[r2SCAN+rVV10] Cu2Se3 in P63/mmc: V/N = 18.1 Å³ per atom
[r2SCAN meta-GGA] trigonal TlV4LiC42S8 in P3: net magnetization = 0.00 μ_B/atom
[PBEsol+DMFT at 600 K with a fixed double counting] cubic PtCo7 in Fm-3m, double counting: fixed, bands: pbesol, kelvin: 600: magnetic-ion character at the poorer band edge in DMFT, set to 0 if gapless or if a wide band determines the gap = 0.00 %
[r2SCAN meta-GGA] orthorhombic GaPt2B2 in Pmmn: density = 12.86 g/cc, energy relative to competing phases = 278 meV per atom, cohesive energy per atom = 5.41 eV per atom, total DOS at the Fermi energy = 0.29 per eV per atom
[r2SCAN+rVV10] orthorhombic Ni4MgS5 in Amm2, no spin: density = 4.73 g/cc, cohesive energy per atom = 4.33 eV per atom, total DOS at the Fermi energy = 0.516 per eV per atom
[r2SCAN meta-GGA] triclinic V2Ba2Se5 in P-1 (remark: the magnetic order is undecided): largest atomic magnetic moment = 2.19 μB, saturation magnetisation μ_0M_s = 0.00 T, abs((N_↑ − N_↓)/(N_↑ + N_↓)) at EF = 0.00 %, ferromagnetic stabilization energy relative to the lowest competing magnetic order = -1 meV per magnetic atom
[r2SCAN+rVV10] CsScGeS4 in I222: V/N = 31.6 Å³ per atom
[DFT (PBEsol)] Zr3O in R-3m: V/N = 17.6 Å³ per atom; vs lab value: Zr3O (R-3c): volume 17.83 Å³/atom (diffraction)